DFT results

As measured, bulk ZnTe (F-43m) has a band gap of 2.26 eV (bulk). With HSE06@PBE, we obtain for the (110) surface of ZnTe (F-43m) (6.5 Å film) a computed bandgap of 2.4 eV. With DFT-PBE, we obtain for substitutional Au on the Ag site (6-fold site) in Ag4EuSb2 (R-3m, rhombohedral) (Au doping level: 25%) a total magnetic moment per cell of 6.939 μB and a largest on-site spin moment of 6.573 μB. In experiments on bulk GaN (cubic, F-43m), the band gap is 3.3 eV. Calculations on the β-GaN (110) surface (6.4 Å thick) with HSE06@PBE yield a computed minimum direct energy gap of 2.737 eV. Calculations on BaHfO6SrTi (I-4, tetragonal) with MACE-MPA-0 (machine-learned potential) yield a bulk elastic modulus of 160 GPa. With DFT-r2SCAN, we obtain for GeSi2Sn5 (I-42m, tetragonal) an average volume per atom of 29 A^3/atom. Calculations on a thin film exposing the (110) face of FeRh (~11 Å thick, outermost Fe replaced by Mg) with DFT-PBEsol yield a magnetic moment per atom of 1.4 μ_B/atom. Calculations on the diamond cubic Si (110) surface (Fd-3m, cubic) (film thickness: 13.6 Å, termination: H) with DFT-r2SCAN yield an electron affinity χ of 3.7 eV. With PBE+D3, we obtain for a (001) film of CsI (about 12 Å thick, with K for the outermost Cs) a computed bandgap of 3.5 eV. Calculations on BiGe2SbTe5 (Cm, monoclinic) with DFT-r2SCAN (remark: doubtful: the gap is so narrow that the bands may be crossed or inverted) yield a computed minimum direct energy gap of 0.321 eV. With DFT-PBE, we obtain for the Mg4SeTe3 (11-20) surface (P3m1, trigonal) (11.3 Å thick) a mean nearest-neighbour distance of 2.689 Å, a z_max − z_min of the slab's atomic positions of 9.623 Å and a minimum atomic pair distance r_min of 2.495 Å. With DFT-PBEsol, we obtain for a thin film exposing the (001) face of Pt4Ru (≈14-Å-thick layer, film plane {110} in the underlying cubic frame) a lattice parameter along the a axis of 2.749 Å, a unit cell dimension b of 3.871 Å, a mean nearest-neighbour distance of 2.669 Å and a vertical height h between the lowest and highest atoms of 12.13 Å. With DFT-PBEsol, we obtain for the FePd (11-20) surface (R-3m, rhombohedral) (5.3 Å thick) a magnetic moment per atom of 1.7 μ_B/atom. Calculations on a sheet of PtSSe (P21/m) (2 layers) with DFT (LDA) yield an electron affinity χ of 4.9 eV. In the lab, undoped Ga2PAs (alloy, F-43m) shows a band gap of 2.0 eV (300 K). Calculations on S substituting for P (site 2 of 2) in Ga2PAs (Cm) (25% S) with SCAN yield a computed maximum gap around the Fermi energy of 0.903 eV and a computed highest occupied to lowest unoccupied eigenvalue gap of 0.000 eV. Calculations on Al3RuSc4 (Im-3m, cubic) with DFT-PBE yield a computed bandgap of 0.0 eV. Calculations on the AuCuSn2 (001) surface (Pnnm, orthorhombic) (4.4 Å thick) with DFT-PBE yield a mean nearest-neighbour distance of 2.684 Å, a z_max − z_min of the slab's atomic positions of 2.455 Å and a minimum atomic pair distance r_min of 2.665 Å. In the lab, undoped CdMnTe2 (alloy, F-43m) shows a band gap of 2.2 eV (293 K, optical absorption edge). With PBEsol0, we obtain for a neutral vacancy on the Te sublattice (next to 1 Cd and 3 Mn) in CdMnTe2 (Cm, monoclinic) (32-atom host supercell) a computed maximum gap around the Fermi energy of 2.345 eV, a computed highest occupied to lowest unoccupied eigenvalue gap of 2.345 eV, a total magnetic moment per cell of 0.000 μB and a largest on-site spin moment of 4.501 μB. Calculations on Al substituting for Si (4-fold site) in Si2CGe (P3m1) (1 in 18) with DFT-PBEsol yield a lattice parameter along the a axis of 3.372 Å, a c of 6.064 Å, a ⟨dNN⟩ at the dopant site of 1.956 Å and a per-atom volume change ΔV/V0 of -1.013 %. With AM05, we obtain for the B20 NiSi (001) surface (11.3 Å thick) a surface energy γ of 1.3 J/m^2. Calculations on the Co2Cu2Ni (001) surface (Immm, orthorhombic) (6.2 Å thick) with DFT-PBEsol yield an E_vac − EF of 4.4 eV. Calculations on a neutral vacancy on the Y sublattice (site 2 of 3) in LaO6Y3 (P3m1, trigonal) (30-atom simulation cell, with respect to the elemental phases) with MACE-MPA-0 (machine-learned potential) yield a formation energy of 11.7 eV. With DFT-PBE, we obtain for substitutional Pb on the In site (next to 1 As and 3 P) in As2In6P3Sb (P31m, trigonal) (Pb doping level: 5.56%) (remark: doubtful) a total magnetic moment per cell of 0.500 μB and a largest on-site spin moment of 0.056 μB. Experimentally, MnCo2Si (Fm-3m) has an ordered moment of 3.6 μB (L21, for Mn). Calculations on Heusler MnCo2Si (Fm-3m) with revPBE yield an average Fermi velocity of 5.349 10⁵ m/s and a largest on-site spin moment of 2.812 μB. With DFT-PBE, we obtain for the (100) surface of BaAl4 (I4/mmm) (4.6 Å film) an E_vac − EF of 3.4 eV. Calculations on neutral antisite Sn on the Ge sublattice (next to 2 Si and 2 Sn) in Ge4Si3Sn (Pmm2, orthorhombic) (32-atom simulation cell, with respect to the elemental phases) with optB88-vdW yield a formation energy of 0.5 eV. Calculations on Si3Sn (R3m, rhombohedral) with GLLB-SC yield a computed minimum direct energy gap of 0.825 eV. Calculations on the As2SnTe2Ti (100) surface (Imm2, orthorhombic) (5.5 Å thick) with DFT-PBE yield an E_vac − EF of 4.7 eV. With DFT (LDA), we obtain for SSeW (R3m, rhombohedral) a formation energy per atom of -0.8 eV atom⁻¹. With HSEsol, we obtain for the Al2S3 (10-11) surface (R-3c, rhombohedral) (5.0 Å thick) an E_vac − E_VBM of 7.0 eV. With r2SCAN+rVV10, we obtain for a two-dimensional structure of GeS2Sb2Te2 (R3m, rhombohedral) (1L nanosheet) (remark: doubtful) an E_vac − E_VBM of 5.3 eV. Calculations on substitutional Ag on the Na site in H2NaO2Rb (Pm, monoclinic) (substitution level 1/6) with DFT-r2SCAN yield a computed maximum gap around the Fermi energy of 3.096 eV and a computed highest occupied to lowest unoccupied eigenvalue gap of 3.096 eV. Calculations on the GeSiTi (001) surface (C2/c, monoclinic) (8.7 Å thick) with DFT (LDA) yield an E_vac − EF of 3.9 eV.